Computed values

Crystal, Symmetry, System, experiment, Method, Remark, Result
TiGeO₄, "Cmmm, #65", -, -, GGA-PBEsol, -, D_calc 5.143 g/cm³; mean nearest-neighbor separation 1.912 angstrom; a-axis lattice constant 6.404 angstrom; lattice parameter b 6.429 angstrom; cell length c 2.894 angstrom; mean bond length between the Ti site and its 6 nearest neighbours 1.948 angstrom
Co5Fe, Cmmm, on the lattice of Cu5Fe, -, r²SCAN, -, net magnetization 2.02 μ_B/atom
cubic potassium hexabromotellurate(IV), "Fm-3m, #225", -, K2TeBr6 (P21/c): optical gap 2.17 eV (optical), DD-PBE0, -, theoretical band gap E_g 3.42 eV
B2 VRu, Pm-3m, started as P4/mmm, a = 2.99 Å (diffraction), r²SCAN, -, D_calc 9.444 g/cm³; mean nearest-neighbor separation 2.589 angstrom; a-axis lattice constant 2.990 angstrom; shortest interatomic distance involving Ru 2.589 angstrom
Cu2S3, R-3m, -, -, r2SCAN+D3(BJ), -, theoretical band gap E_g 0.00 eV
HfCuF₆, "R-3, #148", -, -, PBEsol+DMFT, -, largest long-lived d-shell local moment in the paramagnetic state 0.960 μB; largest instantaneous d-shell moment m_inst 0.982 μB
CdInN, "P4/nmm, #129", -, -, r2SCAN+rVV10, -, atomic volume 17.2 Å^3/atom
MgCd₂Zn₂O₅, "C222, #21", -, -, GGA-PBEsol, -, atomic volume 13.5 Å^3/atom
In₂SnC, "P6₃/mmc, #194", -, -, GGA-PBEsol, -, density of states N(E) averaged over approximately E_F ± 0.2 eV 0.258 states/eV per atom
Ag2InGaO4, P-3m1, -, -, r²SCAN, -, atomic volume 13.4 Å^3/atom
Cd₃Zn₃S₂Se₄, "Cm, #8", -, -, MACE-MPA-0 (machine-learned potential), -, lowest zone-center optical phonon frequency (negative if imaginary) 37.47 cm⁻¹
Cu2MnZrS4, Fmm2, -, -, r²SCAN, -, net magnetization 0.00 μ_B/atom
LiAlTi₂O₆, "Pmm2, #25", -, -, GGA-PBEsol, -, formation energy per atom -2.76 eV atom⁻¹
RbAgHgS₂, "I-4m2, #119", -, -, GGA-PBEsol, doubtful: the gap is so narrow that the bands may be inverted, m_e* 0.10 m_0
CsCl-type strontium monoxide, -, under 15 GPa pressure, -, PBEsol+D3, doubtful, hole effective mass (harmonic mean over directions) 0.701 m_0
Pb₂UP₂O₁₀, "C2/m, #12", -, -, HLE16, doubtful, hole effective mass (harmonic mean over directions) 5.044 m_0
Fe3Pt2Ni, C2/m, at 6 GPa, -, HSE, -, theoretical band gap E_g 0.00 eV
Ca₂USb₂O₁₀, "C2/m, #12", -, -, GGA-PBEsol, doubtful, m_e* 6.49 m_0
MnS2, P63mc, -, -, rev-vdW-DF2, -, density of states N(E) averaged over approximately E_F ± 0.2 eV 0.497 states/eV per atom; spin polarization near the Fermi level -13.47 %; G_VRH 16.81 GPa; Young's modulus E in the Hill approximation 42.75 GPa; elastic stiffness coefficient c11 84.56 GPa; elastic stiffness coefficient c12 16.74 GPa
stannic selenide (SnSe₂), "Fd-3m, #227", -, SnSe2 (P-3m1): formation enthalpy -124.7 kJ/mol (298 K), SevenNet-l3i5 (machine-learned potential), -, formation energy per atom -0.34 eV atom⁻¹
FeCo2InN, P4/mmm, -, -, HSE, doubtful, bulk elastic modulus 185 GPa
Ca₃NdPd₄, "P4/mmm, #123", -, -, GGA-PBEsol, -, net magnetization 0.43 μ_B/atom
Pb2Cu2Cr2TeS5, Pm, -, -, GGA-PBEsol, -, largest local magnetic moment (spin contribution) 2.780 μB
SrCaSnPbTe4, P2/m, +2% uniaxial strain along [010], -, r²SCAN, -, hole effective mass (harmonic mean over directions) 0.302 m_0